Computed values

At the PET-OMat-S (machine-learned potential) level, Y₆ScInN₈ (R3̄m) shows a lowest optical-branch frequency at the BZ center (negative for an imaginary mode) of 52.49 cm⁻¹.

At the PET-OMAD-S (machine-learned potential) level, In2GaAl2Sb5 (Cm) (remark: without LO-TO splitting) shows a highest phonon wavenumber at q = 0 (without LO–TO splitting) of 307 cm⁻¹.

According to SevenNet-l3i5 (machine-learned potential), CuScHfTiO₆ (R3) has an atomic volume of 11.8 A^3/atom.

According to PET-MAD-S 1.6 (machine-learned potential), monoclinic ZrO₂ ((100) biaxial strain, ε = -0.8%) has an energy relative to the unstrained structure of 1.771 meV atom⁻¹ and a mean in-plane stress σ∥ (positive = tensile) of -2.993 GPa.

According to DFT (PBE), IrPtSi₄ (P4/mmm) (under +1.5% shear between [100] and [001]) has a mean nearest-neighbour (NN) spacing of 2.479 Å, a minimum distance from Si to its nearest neighbors of 2.471 Å and a longest Si bond length in the first coordination shell of 2.936 Å.

At the DFT (PBE) level, cubic AlN (F4̄3m) shows a calculated minimum direct energy gap of 3.994 eV. In experiments on AlN (F-43m), the smallest direct gap is 5.93 eV (film, spectroscopic ellipsometry).

At the r2SCAN meta-GGA level, ThTi₂O₆ (C2/m) (+2% strain applied along the [001] axis) shows a lattice constant a of 9.875 Å, a b lattice parameter of 3.801 Å, a c-axis length of 7.190 Å, a theoretical density of 6.000 g/cc, a mean nearest-neighbour (NN) spacing of 1.941 Å and a minimum distance from Th to its nearest neighbors of 2.325 Å. In the lab, ThTi2O6 (C2/m) shows a = 9.822, b = 3.824, c = 7.036 Å (on the paper's own axes). In the lab, unstrained ThTi2O6 (β, brannerite, C2/m) shows a density of 6 g/cm³ (single crystal, directly measured).

According to DFT (PBE), Ti₂Mo₂CN₃ (Imm2) has a density of states N(E) averaged over approximately EF ± 0.2 eV of 0.376 states/eV per atom.

At the AM05 level, ordered Hf₀.₂₅Zr₀.₇₅O₂ (P4̄m2) ((001) biaxial strain, ε = -4.5%) (remark: doubtful) shows a me* of 0.99 m₀.

At the DFT (PBEsol) level, L12 Pd₃Mn (Pm3̄m) shows a net magnetic moment μ of 1.15 μ_B/atom.

According to optB88-vdW, Pb₁₁Bi (Pmm2) (-1.6% strain applied along the [001] axis) (remark: doubtful: the k-mesh, or the interpolation on it, may be too coarse) has an energy relative to the unstrained structure of 1.218 meV atom⁻¹ and an axial stress under uniaxial loading (tensile positive) of -0.799 GPa.

According to DFT (PBEsol), NaMgAs (P4/nmm) (remark: doubtful) has a ⟨ε∞⟩ of 8.262.

According to DFT-LDA, tetragonal AgGaS₂ ((001) biaxial strain, ε = -1%) has a lattice strain Δd/d0 of the (001) planes of 1.478 %.

At the DFT (PBEsol) level, KAsO2 (Pbcm) (+2% biaxial strain in the (100) plane) shows a longest As bond length in the first coordination shell of 1.873 Å and a lattice strain Δd/d0 of the (100) planes of -0.754 %.

At the DFT (PBE) level, Ba₂AgInO₄ (P4/mmm) shows an atomic volume of 19.2 A^3/atom.

At the MACE-MPA-0 (machine-learned potential) level, SnGePb₃ (Cm) shows a compression modulus of 30 GPa.

At the DFT (PBEsol) level, KFeTe₂ (C2/c) ((010) biaxial strain, ε = +3%) shows a net magnetic moment μ of 0.00 μ_B/atom.

According to MACE-MPA-0 (machine-learned potential), Ni6BAs2 (P-62m) has an enthalpy of formation of -0.26 eV/atom.

According to PET-OMAD-S (machine-learned potential), WReO6 (P4/mmm) (remark: without LO-TO splitting) has a highest phonon wavenumber at q = 0 (without LO–TO splitting) of 887 cm⁻¹.

At the DFT (PBEsol) level, Ta₂CrN₃ (P6̄2m) (P = 6 GPa) shows an atomic volume of 10.4 A^3/atom.

According to rVV10, PbGeO2 (P4/nmm) has a me* of 0.36 m₀.

According to mBJ, Mg₂ZrGeO₆ (R3) has a me* of 0.91 m₀.

According to r2SCAN meta-GGA, TiPdSi₂ (Pmc2₁) ((100) biaxial strain, ε = -1%) has a density of states N(E) averaged over approximately EF ± 0.2 eV of 0.381 states/eV per atom.

According to EAM (force field), W₄CoAl₇ (Imm2) (remark: doubtful: it relaxed to a cell whose proportions differ from the given one's by over 8%; without LO-TO splitting) has a highest phonon wavenumber at q = 0 (without LO–TO splitting) of 282 cm⁻¹.

According to DFT-LDA, Hf₂Ti₂C₃N (R3m) has a theoretical density of 9.739 g/cc, a mean nearest-neighbour (NN) spacing of 2.177 Å, a lattice constant a of 3.124 Å, a c-axis length of 30.42 Å and a mean Ti-site bond distance (CN = 6) of 2.169 Å.

At the WC level, Al3As2Sb (P3m1) (-1% biaxial strain in the (0001) plane) shows a me* of 0.19 m₀.

According to PW91, Pd₂AlSi₂ (P3̄m1) (in the Co₂AlSi₂ lattice) has a density of states N(E) averaged over approximately EF ± 0.2 eV of 0.253 states/eV per atom.

At the DFT (PBEsol) level, SiO₂ (P6₂22) (+2% (112̄0) biaxial strain, out-of-plane dimension fixed) shows a calculated minimum direct energy gap of 5.617 eV. Experiment gives unstrained SiO2 (P42/mnm) an optical gap of 8.75 eV (single crystal, 290 K, optical absorption threshold).

At the PET-MAD-S 1.6 (machine-learned potential) level, WSi3C4 (P3m1) (remark: doubtful: the cell is unstable against strain in DFT) shows a compression modulus of 223 GPa.

At the DFT (PBEsol) level, CaMg2Bi2 (P-3m1) (+1% uniaxial strain along [1-100]) shows an energy relative to the unstrained structure of 0.521 meV atom⁻¹ and an axial stress under uniaxial loading (tensile positive) of 0.585 GPa.

At the DFT (PBEsol) level, In₂CrF₄ (I4/mmm) shows an atomic volume of 16.6 A^3/atom.

At the PBE+D3(BJ) level, Cr₂WMoS₈ (P3m1) (remark: doubtful) shows an enthalpy of formation of -0.89 eV/atom.